{"formula": "monoclinic strontium silver gold oxide Sr2AgAuO4", "sg": "C2/m, monoclinic", "xc": "r2SCAN+D4", "volume [Å³/atom]": 15.5}
{"formula": "rhombohedral lanthanum scandium oxide LaScO3", "sg": "R3c, rhombohedral", "xc": "r2SCAN+D3(BJ)", "volume [Å³/atom]": 13.2, "expt.": "LaScO3 (Pnma): volume 13.31 Å³/atom (diffraction)"}
{"formula": "α-AgGaO2", "sg": "R-3m", "case": "+3% uniaxial strain along [1-100]", "xc": "BLYP+D3(BJ)", "volume [Å³/atom]": 12.7, "expt.": "unstrained AgGaO2 (Pna21): volume 13.59 Å³/atom (293 K, diffraction)"}
{"formula": "monoclinic As3PS6", "sg": "Pm, monoclinic", "xc": "PET-OMat-S+D3(BJ) (machine-learned potential)", "remark": "doubtful: it relaxed to a cell whose proportions differ from the given one's by over 8%", "volume [Å³/atom]": 20.4}
{"formula": "rhombohedral titanium molybdenum carbide Ti3MoC4", "sg": "R-3m, rhombohedral", "xc": "GFN1-xTB (tight binding)", "volume [Å³/atom]": 10.0}
{"formula": "Ti6Si2P", "sg": "P-62m", "xc": "r²SCAN", "volume [Å³/atom]": 15.3}
{"formula": "CrRh4", "sg": "I4/m", "case": "-1% uniaxial strain along [100]", "xc": "SevenNet-0 (machine-learned potential)", "volume [Å³/atom]": 13.8}
{"formula": "rhombohedral CsClF6", "sg": "R-3m, rhombohedral", "case": "uniaxial strain ∥ [11-20]: -2%", "xc": "r2SCAN+rVV10", "volume [Å³/atom]": 16.8}